DFT results

## ordered Sc0.5Ga0.5N (R-3m, No. 166), under biaxial strain of +0.5% in the (0001) plane
LDA results
cell volume per atom: 10.2 Å³ per atom

## MnLiSrAs2 (I-4m2, No. 119)
WC results
net spin moment: 0.76 Bohr magnetons per atom

## BeLiAs (P4/nmm, No. 129), ε_[100] = -2%, uniaxial
PET-OMat-S (machine-learned potential) results
cell volume per atom: 14.2 Å³ per atom
lab value: unstrained BeLiAs (P4/nmm): volume = 14.57 Å³/atom (diffraction)

## CuNa4KSb2 (R-3m, No. 166)
SevenNet-0+D3(BJ) (machine-learned potential) results
ΔHf: -0.36 eV atom⁻¹

## zinc-blende BP (F-43m), -1% uniaxial strain along [111]
PBE+D3 results
cell volume per atom: 11.7 Å³ per atom
lab value: unstrained BP (F-43m): volume = 11.68 Å³/atom (diffraction)

## ZrSi2O6 (C222), at 1.5 GPa
GGA-PBEsol results
cell volume per atom: 17.0 Å³ per atom

## Cd8SSeTe6 (Pmm2, No. 25), +1% biaxial strain in (100), no Poisson relaxation
GGA-PBE results
E_strain: 1.567 meV/atom
average in-plane stress (tensile positive): 0.849 GPa

## ordered Ti2Ge0.5Si0.5 (P-6m2, No. 187)
GGA-PBEsol results
calculated bandgap: 0.00 eV

## Cd4TeS3 (P-43m), +2.4% uniaxial strain along [111]
GGA-PBEsol results
lowest ω_opt(Γ) (< 0 if imaginary): 45.79 cm⁻¹

## SnMn2CdO6 (P-3m1, No. 164)
PET-OMat-S (machine-learned potential) results
remark: without LO-TO splitting
maximum zone-center phonon frequency (no LO-TO splitting): 729 cm⁻¹

## ordered HgCl0.5Br1.5, 2D slab
HSE results
calculated bandgap: 3.97 eV

## CdZnSe2 (Cm), -0.8% biaxial strain in the (001) plane
GGA-PBEsol results
CBM effective mass: 0.07 m0

## BN (Fmm2, No. 42), P = 1 GPa
rev-vdW-DF2 results
lowest ω_opt(Γ) (< 0 if imaginary): 739.1 cm⁻¹

## NaSi (C2/c, No. 15)
GGA-PBE results
ΔHf: -0.02 eV atom⁻¹

## TiHgO2Cl2 (Pmm2, No. 25)
PBEsol0 results
calculated direct gap Eg,dir: 3.815 eV

## hexagonal WC
GGA-PBE results
cell volume per atom: 10.5 Å³ per atom
lab value: volume = 10.32 Å³/atom (diffraction)

## Cu6MoNb (P-6m2, No. 187), P = 8 GPa
r²SCAN results
cell volume per atom: 12.5 Å³ per atom

## Ru2CoPdSi8 (R3m)
LDA results
remark: doubtful: it includes the strain energy of another functional's geometry
ΔHf: -0.39 eV atom⁻¹

## GeSi5N8 (Pm)
HSE06@PBE results
calculated bandgap: 5.60 eV

## Zr2SiPb (Pmn2_1, No. 31), ε_[010] = -3%, uniaxial
GGA-PBE results
calculated bandgap: 0.00 eV

## VTiTa2B4 (P2/m, No. 10)
GGA-PBEsol results
cell volume per atom: 11.2 Å³ per atom

## CuLaS2 (P2_1/c, No. 14), uniaxial [010] strain of +2%, laterally clamped
GGA-PBEsol results
average distance from each atom to its closest neighbor: 2.456 Å
shortest La nearest-neighbour distance: 2.859 Å
distance from lanthanum to the furthest atom in its first coordination sphere: 3.507 Å

## ordered Si0.375Ge0.625 (Pm, No. 6), under biaxial strain of -1% in the (010) plane
GGA-PBEsol results
calculated direct gap Eg,dir: 0.206 eV

## NiPtSi2 (Pmn2_1, No. 31), under biaxial strain of -2.4% in the (001) plane
GGA-PBE results
D(E) averaged from about 0.2 eV below to about 0.2 eV above EF: 0.310 states/eV per atom